DFT results

Within r2SCAN+rVV10, YSAG (Al3O12Sc2Y3) is found to have a theoretical direct gap Eg^dir of 4.95 eV. Experiment gives Al3O12Sc2Y3 (Ia-3d) a band gap of 6.0 eV (garnet, 298 K).
Er2CdS4 (Fd-3m) was studied in r2SCANh (remark: 4f levels left out), where its theoretical electronic band gap equals 2.16 eV. As measured, it has a band gap of 1.8 eV (spinel).
Within DFT-PBEsol, As2Mn2Sr (P-3m1) is found to have an atomic volume of 21.0 A^3/atom.
FeGe3K2Se8 (P2_1) was studied in vdW-DF3-opt2, where its local spin moment on Fe equals 3.06 Bohr magnetons.
Within revPBE, UO2 (Fm-3m) is found to have an elastic stiffness c33 of 358 GPa, an elastic stiffness c44 of 60.4 GPa and an elastic stiffness c66 of 60.4 GPa. Measurements on it find a C44 of 64.1 GPa (cubic, single crystal, 298 K).
Within DFT-r2SCAN, zabuyelite (CLi2O3) (C2/c) is found to have a theoretical electronic band gap of 5.82 eV. As measured, it has an optical gap of 7.5 eV (roughly, between 7.1 and 7.6 eV by the onset's assumed shape, at 295 K, by reflection electron energy loss spectroscopy).
braunite Mn7O12Si was studied in optB86b-vdW, where its E_f equals -1.95 eV atom⁻¹. As measured, it has a formation enthalpy of -4260 kJ/mol, or -2.2076 eV/atom (braunite, 298.15 K).
Lu5Si3 (P6_3/mcm) was studied in MS2, where its atomic volume equals 21.9 A^3/atom. When it is measured, the volume is 22.35 Å³/atom (diffraction).
Within HSE06+D3, wolframite-type MgO4W is found to have an elastic stiffness c33 of 312 GPa, an elastic stiffness c44 of 83.6 GPa and an elastic stiffness c66 of 50.5 GPa.
Within MS2, iseite (Mn2Mo3O8) is found to have a theoretical electronic band gap of 0.95 eV.
Within r2SCAN+U, Ni3O6Te (R3) is found to have an E_f of -1.26 eV atom⁻¹. In the lab, it shows a formation enthalpy of -1265 kJ/mol (powder, 298 K, transpiration vapour pressure).
Within RPBE, B1 SmTe (4f electrons treated as valence) is found to have a G_iso of 21.7 GPa, an effective isotropic Young modulus Y of 52.4 GPa, a Poisson's ratio (polycrystalline average) of 0.208, an elastic stiffness c11 of 80.0 GPa, an elastic stiffness c12 of 4.9 GPa and an elastic stiffness c13 of 4.9 GPa.
B3 BeTe was studied in BEEF-vdW, where its unit cell dimension a equals 5.688 Å. In the lab, it shows a = 5.627 Å (B3).
CaNO2Ta (Pmc2_1) was studied in revTPSS, where its E_f equals -2.42 eV atom⁻¹.
Within BEEF-vdW, wurtz-stannite Cu2S4SiZn is found to have a theoretical electronic band gap of 1.31 eV. When it is measured, the band gap is 3.1 eV (wurtz-stannite, indirect, E parallel to c, extrapolated to 0 K).
GaCl3 (C2/m) was studied in vdW-DF2, where its E_f equals -1.25 eV atom⁻¹. As measured, it has a formation enthalpy of -525 kJ/mol (298 K, thermochemical tables).
Within r2SCAN+rVV10, CsCl-type MgY is found to have an E_f of -0.11 eV atom⁻¹. In experiments on it, the formation enthalpy is -25.3 kJ/mol (by calorimetry).
bismuthinite (Bi2S3) (Pnma) (on the r2SCAN+rVV10 structure) was studied in G0W0 from PBE, where its theoretical direct gap Eg^dir equals 1.88 eV. In experiments on Bi2S3 (Pnma), the smallest direct gap is 1.7 eV (electrodeposited film).
CdCsSe3Sm (Cmcm) (geometry optimized at the r²SCAN+rVV10 level) was studied in DFT-HSE06 (remark: 4f levels left out), where its theoretical direct gap Eg^dir equals 3.04 eV. When it is measured, the band gap is 2.45 eV (single crystal, (001) face).
C14 ZrAl2 (P63/mmc) was studied in DFT-r2SCAN, where its cohesive energy E_coh equals 4.90 eV atom⁻¹.
Ba2SmInTe5 (Cmc21) was studied in BLYP, where its E_f equals -1.39 eV atom⁻¹.
Within MS2, B2 ScRh (Pm-3m) is found to have an atomic volume of 16.5 A^3/atom. In experiments on it, the volume is 16.45 Å³/atom (diffraction).
O49W18 (P2/m) was studied in PET-OMATPES (a learned potential that was trained on r2SCAN), at its own relaxed structure and not DFT's, where its E_f equals -2.24 eV atom⁻¹. When O49W18 (P2/m) is measured, the formation enthalpy is -13800 kJ/mol (monoclinic).
Within vdW-DF2, CdSiP2 (I-42d) is found to have a theoretical electronic band gap of 1.16 eV. Experimentally, it has a band gap of 2.2 eV (chalcopyrite, 0 K).